Calculated properties

At the DFT (PBE) level, In<sub>4</sub>Pd (No. 68) shows an electronic density of states near the Fermi level (within about 0.4 eV) of 0.489 states/eV per atom.
Measurements on InP (F-43m) find a volume of 25.27 Å³/atom (diffraction). According to DFT (PBEsol), zinc-blende InP (No. 216) has an atomic volume of 25.4 Å³/atom.
At the DFT (PBE) level, the (10-10) facet of Ti<sub>2</sub>HfN<sub>3</sub> (No. 164) (8.0 Å thick film) shows a vacuum work function of 4.09 eV.
At the DFT (PBE) level, a (001)-oriented film of NiFe<sub>4</sub> (thickness ≈ 7 Å) shows an electronic density of states near the Fermi level (within about 0.2 eV) of 1.311 states/eV per atom, a spin polarization near the Fermi level of -74.10 % and a max. atomic spin moment m<sub>s</sub> of 2.873 μB.
At the DFT (PBEsol) level, the (11-20) surface of Al2CO (P-6m2) (3.5 Å film) shows a calculated lowest direct bandgap of 2.497 eV.
According to GLLB-SC, TlSrI3 (Cmcm) has an effective mass of electrons of 0.55 m₀.
At the r2SCAN meta-GGA level, the (010) facet of AuLa (No. 63) (17.0 Å thick film) shows a vacuum work function of 2.71 eV.
Measurements on AlGaO3 (alloy, R-3c) find a band gap of 6.45 eV (film, XPS energy-loss onset). At the HSE06@PBE level, the (001) facet of β-AlGaO<sub>3</sub> (22.0 Å thick film) shows a calculated energy gap of 3.49 eV.
According to DFT (PBE), the (010) facet of Pb<sub>2</sub>SeTe (No. 26) (7.5 Å thick film) has an ionization potential (IP) of 3.74 eV.
According to r2SCAN+D3(BJ), a 2D sheet of TiSSe (No. 156) (thickness of 2 layers) has a cleavage energy E<sub>cl</sub> of 0.44 J/m^2.
According to LAK, a sheet of InBr3 (C2/m) (2 layers) (remark: doubtful) has an effective mass of electrons of 0.52 m₀.
According to DFT (PBEsol), the (11-20) surface of NbCrAlC (P-6m2) (6.0 Å film) has a vacuum work function of 3.84 eV.